Sc₃Zr intermetallic (#187), (112̄0)-oriented surface, thickness t = 8.1 Å by r²SCAN+SOC (remark: doubtful: it includes the strain energy of another functional's geometry) → surface energy 1.39 J/m²
Ca₂LaSbO₆ (001) (#14), thickness t = 8.2 Å by PBEsol+D3 (remark: doubtful: the cells may differ in a second way, such as a distortion that only some of them made, so their differences needn't come from the stated change) → electron affinity 1.15 eV
titanium tantalum carbide Ti₃Ta₂C₄ (#12), Nb(Ta) center, 1-in-6 replacement by r2SCAN → density of states within about 0.4 eV of the Fermi level 0.321 states/eV per atom
Pb2HgF6 (Immm), (001) surface, 12.2 Å film by r2SCAN → electron affinity 3.18 eV
Mn₂FeGa intermetallic (#216), (110)-oriented surface, thickness t = 4.0 Å by HISS → calculated band gap 0.00 eV
SrNiSO₂ (#63) by r2SCAN → mean distance from S to its 2 nearest neighbours 2.295 Å
tantalum tungsten molybdenum selenide Ta₂WMoSe₈ (#187), Cl(Se) center (site 2 of 4), 1-in-32 replacement by r²SCAN+D3(BJ) → density of states within about 0.4 eV of the Fermi level 0.377 states/eV per atom
CrMnAl₂ intermetallic (#99), (110)-oriented surface, thickness t = 8.2 Å by r²SCAN+rVV10 → work function 4.72 eV
L12 TmAl₃ by PBEsol → volume 18.3 Å³ per atom
Sr₆PtBi₂ intermetallic (#189), neutral Sr(Bi) center, supercell of 27 atoms by r2SCAN → mean outward shift of the defect site's first shell of neighbours 0.205 Å, largest shift of a host atom 0.631 Å
CaMgY₂ intermetallic (#123), (110)-oriented surface, thickness t = 7.9 Å by HSE12s → density of states within about 0.2 eV of the Fermi level 0.997 states/eV per atom
Rh₇Pt₅ intermetallic (#12), Fe(Rh) center (next to 5 Pt and 7 Rh), 1-in-21 replacement by SevenNet-0 (machine-learned potential) → substitution energy -0.05 eV
tantalum dioxide (TaO₂) (#14), (001)-oriented surface, thickness t = 5.1 Å by SG4 → ionization potential 4.61 eV
Hf₃TiNb₂CoSb₂ (#38) by r2SCAN → bulk modulus 147 GPa
indium aluminum nitride In₂AlN₃ (#119), (100)-oriented surface, thickness t = 10.1 Å by HSE06 → mean distance to the nearest neighbour 1.992 Å, distance between the film's outermost nuclei 8.650 Å, shortest distance between two atoms 1.833 Å
half-Heusler TiNiGe (F-43m) by HSE06 → shear modulus (Hill average) 94.95 GPa, Young's modulus (Hill average) 238.8 GPa, elastic constant C11 270.1 GPa, elastic constant C12 111.4 GPa, elastic constant C44 107.0 GPa, Poisson's ratio (Hill average) 0.258
YPd2Si (P63/mmc) by PBEsol → energy of formation -0.93 eV per atom
zirconium tetrafluoride (ZrF₄) (#68) by r²SCAN+D3(BJ)-ATM → volume 12.2 Å³ per atom [observed: ZrF4 (P42/m): volume = 12.04 Å³/atom (293 K, diffraction)]
Zr3TiN4 (Cmmm), neutral Zr vacancy (site 1 of 2), 32-atom cell by PBEsol → density of states within about 0.4 eV of the Fermi level 0.325 states/eV per atom
Pt₈Cu intermetallic (#139), Ni(Pt) center (next to 2 Cu and 10 Pt), 12.5% Ni doping by MS1 → density of states within about 0.4 eV of the Fermi level 1.037 states/eV per atom, spin polarisation near the Fermi level -10.58 %, largest spin moment on one atom 1.152 μB
Mg₂PdAu₆ intermetallic (#12), (010)-oriented surface, thickness t = 5.9 Å by PET-OMat-S (machine-learned potential) → surface energy 1.04 J/m²
aluminum phosphide (AlP) (#136), (001)-oriented surface, thickness t = 15.6 Å by WC (remark: doubtful: it includes the strain energy of another functional's geometry) → surface energy 0.92 J/m²
Ti8C3N2 (C2/m), neutral C-on-N antisite, 26-atom cell, from the pure elements by HSE06 (remark: doubtful: it includes the strain energy of another functional's geometry) → defect formation energy 1.70 eV
CoN₂O₂I (#62) by r²SCAN+D3(BJ) → lattice constant a 10.32 Å, lattice constant b 3.826 Å, lattice constant c 12.54 Å [observed: a = 10.58, b = 3.86, c = 12.66 Å (diffraction, on the paper's own axes)]
Ni3Si (I4/mmm), (100) surface, 7.0 Å film by r2SCAN → mean distance to the nearest neighbour 2.335 Å, distance between the film's outermost nuclei 5.249 Å, shortest distance between two atoms 2.308 Å
Na3SbCo2O6 (C2/m) by r2SCAN (remark: doubtful: the run may have ended in a false, metastable or unconverged electronic or spin state) → energy of formation -1.58 eV per atom
In₄P₃Sb (#1), neutral V(P) center (site 1 of 3), supercell of 32 atoms by r2SCAN (remark: doubtful: the moment doesn't fit the electron count, so bands are partly filled on this k-mesh) → net spin moment of the cell 0.667 μB, largest spin moment on one atom 0.071 μB
Sc₃In₅ intermetallic (#65), neutral V(In) center (site 2 of 3), supercell of 32 atoms by r2SCAN → mean outward shift of the defect site's first shell of neighbours -0.036 Å, largest shift of a host atom 0.227 Å
Li₈O₂BrCl₃ (#38) by CAM-B3LYP → calculated band gap 9.71 eV
W₃ZrS₆Te₂ (#44) by r2SCAN → density of states within about 0.4 eV of the Fermi level 0.372 states/eV per atom
Mg₃ZrPt₂ intermetallic (#26), neutral Cᵢ center, 24-atom host supercell, chemical potentials taken from the elemental phases by LDA (remark: doubtful: it includes the strain energy of another functional's geometry) → defect formation energy 0.77 eV
Zr2TaC2N (P3m1), B substituting for C (next to 3 Ta and 3 Zr), 1 in 8 by r2SCAN → substitution energy 0.48 eV